First-principles data

- tetragonal CoAgAl$_2$ [P4/mmm], uniaxial strain ε = -1% along [001]: PBEsol mean density of states in a window of roughly ±0.2 eV centred on E$_F$ 0.352 states/eV per atom, Fermi-surface average of v$_F$ 5.793 10⁵ m/s, spin polarization near the Fermi level -0.09 %, largest on-site spin moment 0.520 μ_B
- orthorhombic AuCuSn$_2$ [Imm2], ε$_{biax}$ = +2% in the (010) plane, all other strains zero: PBEsol mean nearest-neighbour distance 2.668 Å, shortest bond length from Au to its first coordination sphere 2.627 Å, longest Au–X distance (X = first-shell neighbor) 2.962 Å
- rhombohedral BaTiO3 [R3m], +1% biaxial strain in the (0001) plane: revPBE volume 14 A^3/atom; vs measured: unstrained BaTiO3 (R3m): volume 12.83 Å³/atom (diffraction)
- monoclinic Cu$_2$Al$_2$SSe$_3$ [C2]: RPBE calculated energy gap 1.1 eV
- CuBS2 [I-42d], +2.4% biaxial strain in the (001) plane: HSE06 calculated energy gap 2.6 eV; vs measured: unstrained CuBS2 (I-42d): band gap 3.61 eV (powder, UV-Vis diffuse reflectance)
- monoclinic hafnium silicate (HfSiO$_4$) [P2], [001]–[010] shear strain: +3%: PBEsol electron effective mass m* 0.59 m_0
- chalcopyrite copper aluminum disulfide [I-42d]: revPBE+D3(BJ) hole effective mass m$_h$* harmonically averaged over directions 0.741 m_0; vs measured: hole mass 1.1 m_e (single crystal, heavy holes, topmost valence band V1, from exciton translation mass 1.0-1.3, exciton reflectivity analysis)
- trigonal Ga$_5$AlP$_4$As$_2$ [P3m1], uniaxial strain ε = +1.6% along [11-20]: GFN1-xTB (tight binding) volume 24 A^3/atom